Computed values

In4GaBSb6 (space group Cm)
functional: PET-OMAD-S (machine-learned potential)
volume: 30.3 Å³/atom

CoB (space group Pnma)
functional: PET-OMat-S (machine-learned potential)
volume: 7.8 Å³/atom
experiment: volume = 7.86 Å³/atom (diffraction)

MgZr2O5 (space group Cmcm)
functional: DFT-PBEsol
volume: 13.5 Å³/atom

NiIrCu (space group I4mm), at 3 GPa
functional: DFT-PBEsol
volume: 11.9 Å³/atom

ordered WS0.5Se1.5 (space group P3m1)
functional: PBE+D3(BJ)
volume: 19.2 Å³/atom

NbRuCuAl (space group Pmmm)
functional: DFT-PBEsol
volume: 14.2 Å³/atom

Hg2Mn4Se5Te (space group P3m1)
functional: DFT-r2SCAN
volume: 28.0 Å³/atom

ordered Ga0.625Al0.375N (space group Cm), uniaxial [001] strain of -1.5%
functional: DFT-PBEsol
volume: 10.9 Å³/atom

CoNiSi2 (space group P21)
functional: DFT-PBE
volume: 11.1 Å³/atom

SiO2 (space group I41/amd), biaxially strained by +1.5% in the (100) plane
functional: non-SCC DFTB (tight binding)
volume: 8.4 Å³/atom
experiment: unstrained SiO2 (P3221): volume = 13.03 Å³/atom (diffraction)

GaYN2 (space group P3m1)
functional: MACE-MPA-0 (machine-learned potential)
volume: 15.3 Å³/atom

CsLuSeTe (space group Pmm2)
functional: PET-MAD-S 1.6 (machine-learned potential)
volume: 45.9 Å³/atom

NbWMo5 (space group Fmm2), uniaxial [001] strain of +0.8%
functional: PET-OMAD-S (machine-learned potential)
volume: 15.7 Å³/atom

Rb4NCl (space group C2/m), biaxially strained by -3.6% in the (001) plane
functional: DFT (LDA)
remark: doubtful: it relaxed to a cell whose proportions differ from the given one's by over 8%
volume: 37.6 Å³/atom

CuSbBr2I2 (space group P2/m), at p = 1.5 GPa
functional: PBE+D3(BJ)
volume: 29.0 Å³/atom

Hf2Au (space group I4/mmm), biaxially strained by +1.5% in the (001) plane
functional: DFT-PBE
volume: 20.8 Å³/atom
experiment: unstrained Hf2Au (I4/mmm): volume = 20.19 Å³/atom (diffraction)

HfWN2 (space group P-6m2)
functional: DFT-PBEsol
volume: 10.8 Å³/atom

Ru3CoAl6 (space group P3m1)
functional: AM05
volume: 14.8 Å³/atom

BiSbSe3 (space group R3m)
functional: MACE-MPA-0+D3(BJ) (machine-learned potential)
volume: 27.3 Å³/atom

BaSrZr2O6 (space group Cmcm), biaxially strained by +1.6% in the (001) plane
functional: DFT-r2SCAN
volume: 14.7 Å³/atom

Co2AgAu (space group P-6m2), uniaxial [1-100] strain of +0.75%
functional: EAM (force field)
volume: 14.2 Å³/atom

ordered Sn0.3Si0.2Ge0.5 (space group R3m)
functional: MACE-MPA-0 (machine-learned potential)
volume: 25.9 Å³/atom

FeSi-type RuSi
functional: LAK
volume: 13.3 Å³/atom

HfZr2TiO8 (space group I-4)
functional: DFT-PBEsol
volume: 10.8 Å³/atom

ordered BaTe0.75Se0.25 (space group Pm-3m)
functional: MACE-MPA-0 (machine-learned potential)
volume: 42.7 Å³/atom

Li2MnInF7 (space group Imma)
functional: PBE+U
volume: 13.9 Å³/atom

Ta5NbN6 (space group R3), at 3 GPa
functional: DFT-PBEsol
volume: 12.7 Å³/atom

CoAgCu (space group Imm2)
functional: SevenNet-0 (machine-learned potential)
volume: 13.8 Å³/atom

FeCoB2 (space group Pmc21), biaxially strained by -1.2% in the (001) plane
functional: DFT-PBEsol
volume: 7.6 Å³/atom

PtAgCuAl (space group Pmmm), uniaxial [010] strain of +1.6%
functional: optB88-vdW
volume: 14.8 Å³/atom

type-VIII clathrate Si
functional: SCC-DFTB (tight binding)
volume: 22.4 Å³/atom
experiment: Si (Fd-3m): volume = 20.02 Å³/atom (298 K, diffraction)

α-SnO (space group P4/nmm), +1.2% biaxial strain in the (001) plane
functional: optB88-vdW
volume: 19.3 Å³/atom
experiment: unstrained SnO (P4/nmm): volume = 18.13 Å³/atom (296 K, diffraction)